First-principles data

Cs2RbGaF6 [R-3]
functional: DFT (PBEsol)
formation enthalpy: -2.83 eV per atom

WS2O [P6/mmm]
functional: r2SCAN+SOC
remark: doubtful: the cell and its end members may not have kept one structure
enthalpy of mixing ΔH_mix from the P6/mmm end members WO3 and WS3: -9.580 meV atom⁻¹

V4I5Br3 [Cm]
functional: DFT-LDA
remark: not the ground state
maximum spin magnetic moment on a single atom: 2.976 μB

CdMgAsO4F [C2/c]
functional: MGGAC
calculated minimum direct band gap: 3.699 eV

rutile magnesium fluoride
functional: optB88-vdW
average volume per atom: 11.3 Å³ per atom
experiment: volume 10.88 Å³/atom (diffraction)

ordered Sn0.5Ge0.5 [Cm], using the AlGe cell parameters
functional: HSE06 hybrid DFT
D(E) averaged from about 0.2 eV below to about 0.2 eV above EF: 0.392 states/eV per atom
avg. Fermi velocity vF: 11.94 10⁵ m/s

BaSrCl4 [P4/mmm]
functional: PET-MAD-S 1.6 (machine-learned potential)
average κL at 300 K: 1.884 W/mK
phonon thermal conductivity κph in the plane normal to c at 300 K: 1.974 W/mK
κph ∥ c at 300 K: 1.704 W/mK
directionally averaged lattice thermal conductivity at 300 K without isotope scattering: 1.895 W/mK

HfNa2TeO6 [R-3]
functional: HSE06+BSE
EB of the lowest-lying direct exciton: 0.787 eV
refractive index n at 589 nm with electron-hole interaction: 1.914